First-principles data

formula, space group, case, theory, remark, maximum local spin moment [μB], observed
CuCoF3, R-3c, -, PBE+U, -, 2.790, -
MgMn6Sn6, P6/mmm, -, r2SCAN meta-GGA, -, 2.934, "ordered moment = 2.29 μB (single crystal, for Mn, 5 K, single-crystal neutron diffraction)"
Rb2DyCuCl6, Fm-3m, -, DFT-LDA, -, 4.722, -
Ni4TiGeO8, F-43m, -, DFT (PBEsol), not the ground state, 1.512, -
RbFeZrF7, Cmcm, -, PBE+U, -, 3.800, -
Eu2Co3Ni9As7, P-6, -, PBE+U, -, 6.670, -
MnFePtCo5, Pmmm, -, DFT (PBEsol), -, 2.557, -
Ca2Cr2O5, Pbam, +2% biaxial strain in the (001) plane, optB88-vdW, not the ground state, 2.723, -
cubic perovskite LaFeO3, -, at 4 GPa, LAK, doubtful, 4.068, "LaFeO3 (orthorhombic perovskite, Pnma) at ambient pressure: ordered moment = 4.6 μB (for Fe)"
Ni3SO6, R3, -0.75% biaxial strain in the (0001) plane, HSE06 hybrid DFT, not the ground state, 1.708, -
Ca3InFeO6, R-3c, -, r2SCAN meta-GGA, -, 4.070, -
Tl2AuNiSn2, Pna2_1, -, DFT (PBE), -, 0.000, -